{"formula": "BN", "sg": "Fmm2", "case": "neutral B vacancy, 24-atom cell", "xc": "HSE06", "computed maximum gap around the Fermi energy [eV]": 1.811, "computed occupied-unoccupied gap [eV]": 0.000, "net magnetic moment of the simulation cell (spin only) [μ_B]": 2.999, "largest atomic spin magnetic moment [μ_B]": 0.618, "expt.": "undoped BN (hexagonal, P63/mmc): band gap 5.96 eV (indirect)"}
{"formula": "CuPt-ordered Ga₂PAs", "case": "Te atom occupying an As lattice site (Te_As), 1 in 7", "xc": "PBE", "computed maximum gap around the Fermi energy [eV]": 0.534, "computed occupied-unoccupied gap [eV]": 0.000, "expt.": "undoped Ga2PAs (alloy, F-43m): band gap 2.0 eV (300 K)"}
{"formula": "GeSi₂N₄", "sg": "P2₁/m", "xc": "HSE06", "computed maximum gap around the Fermi energy [eV]": 5.147, "computed occupied-unoccupied gap [eV]": 5.147}
{"formula": "Al2AsSb", "sg": "R3m", "case": "neutral O interstitial, 28-atom cell", "xc": "SCAN", "computed maximum gap around the Fermi energy [eV]": 0.926, "computed occupied-unoccupied gap [eV]": 0.000}